Simulation summary

Calculations on hexagonal SiGe (P-6m2) with GFN1-xTB (tight binding) yield a mean atomic volume of 23.2 Å3/atom. With r2SCAN, we obtain for Cu3TaSSe3 (R3m) a mean atomic volume of 22.2 Å3/atom. With PBEsol, we obtain for cubic Au-Zn compound AuZn3 (Pm-3m) a mean atomic volume of 14.6 Å3/atom. Experiment gives AuZn3 (Pm-3n) a volume of 15.43 Å³/atom (diffraction). Calculations on tetragonal cadmium zinc sulfide CdZnS2 (I-42d) with mBEEF yield a mean atomic volume of 22.6 Å3/atom. Calculations on rhombohedral Na3PS3 (R3m) with r2SCAN yield a mean atomic volume of 21.8 Å3/atom. With HSE12s, we obtain for CoTeO (P4/nmm) (remark: doubtful) a mean atomic volume of 19.2 Å3/atom. With PET-MAD-S 1.6 (machine-learned potential), we obtain for monoclinic magnesium selenide MgSe2 (C2/m) a mean atomic volume of 24.5 Å3/atom. Calculations on cubic indium nickel antimonide InNiSb (F-43m) with SCAN yield a mean atomic volume of 19.7 Å3/atom. With HSE06, we obtain for tetragonal Ti2Zn2NiCuAl2 (P-4m2) a mean atomic volume of 13.9 Å3/atom. Calculations on monoclinic SnHgZn3S3Te2 (Cm) with HSE06 yield a mean atomic volume of 26.2 Å3/atom. Calculations on BaSiS3 (C2/m) with HSE06 yield a mean atomic volume of 25.6 Å3/atom. Calculations on orthorhombic Co-Pt-Cu compound CoPt2Cu (Pmmm) with HSE06 yield a mean atomic volume of 13.9 Å3/atom. With PBEsol, we obtain for tetragonal AgCu2AsS4 (I-42m) a mean atomic volume of 19.0 Å3/atom. With r²SCAN+D3(BJ), we obtain for rhombohedral InGa3Ge4O14 (R-3m) a mean atomic volume of 9.7 Å3/atom. With PET-OMAD-S (machine-learned potential), we obtain for orthorhombic Sr-Ca-Ga compound SrCa2Ga4 (Immm) a mean atomic volume of 25.2 Å3/atom. Calculations on BaAu2SiSe2Te2 (C2) with LDA (remark: doubtful: it relaxed to a cell whose proportions differ from the given one's by over 8%) yield a mean atomic volume of 27.7 Å3/atom. With PET-MAD-S 1.6 (machine-learned potential), we obtain for rhombohedral LuAgSSe (R-3m) (-1.5% (11-20) biaxial strain) a mean atomic volume of 22.3 Å3/atom. With rVV10, we obtain for monoclinic Al4SeS5 (Cm) a mean atomic volume of 20.7 Å3/atom. Calculations on orthorhombic Zr2Ta2SiGe (Imma) (-1% (001) biaxial strain) with PET-OMAD-S (machine-learned potential) yield a mean atomic volume of 17.8 Å3/atom. With r2SCAN, we obtain for rhombohedral magnesium cadmium telluride Mg2Cd3Te5 (R3m) (-1% (10-10) biaxial strain) a mean atomic volume of 34.3 Å3/atom. Calculations on PtO2 (P63mc) (-2% biaxial strain in the (0001) plane) with LDA yield a mean atomic volume of 10.9 Å3/atom. Calculations on monoclinic InGaB4N6 (Cm) with PET-OMat-S (machine-learned potential) yield a mean atomic volume of 10.0 Å3/atom. Calculations on zinc-blende cadmium(II) sulfide (F-43m) with SevenNet-l3i5 (machine-learned potential) yield a mean atomic volume of 26.2 Å3/atom. Experiment gives it a volume of 24.81 Å³/atom (diffraction). With r2SCAN, we obtain for cubic nickel antimonide Ni3Sb (Pm-3m) a mean atomic volume of 12.6 Å3/atom. Experiment gives Ni3Sb (Pmmn) a volume of 13.02 Å³/atom (diffraction). With r2SCAN, we obtain for rhombohedral In3GaPSb3 (R3m) (pressure: 1.5 GPa) a mean atomic volume of 30.3 Å3/atom. With mBEEF, we obtain for full-Heusler TaFe2Al (Fm-3m) a mean atomic volume of 12.4 Å3/atom. Calculations on trigonal scandium aluminum nitride Sc2AlN3 (P-3m1) (-1.5% (0001) biaxial strain) with MACE-MPA-0 (machine-learned potential) yield a mean atomic volume of 10.2 Å3/atom. With PET-OMAD-S (machine-learned potential), we obtain for Hf2Ir2BiSb (P-4m2) a mean atomic volume of 21.1 Å3/atom. Calculations on CaPbCdO2I2 (Cm) with PBEsol yield a mean atomic volume of 24.0 Å3/atom. With PET-OMat-S (machine-learned potential), we obtain for tetragonal zirconium vanadium germanide ZrVGe (P4/nmm) a mean atomic volume of 17.0 Å3/atom. Calculations on cubic Au-Cu compound Au3Cu (Pm-3m) with SOGGA yield a mean atomic volume of 15.4 Å3/atom. Measurements on it find a volume of 15.58 Å³/atom (diffraction). Calculations on Ba4As2ClBr (P2/m) with HSE06 yield a mean atomic volume of 38.1 Å3/atom.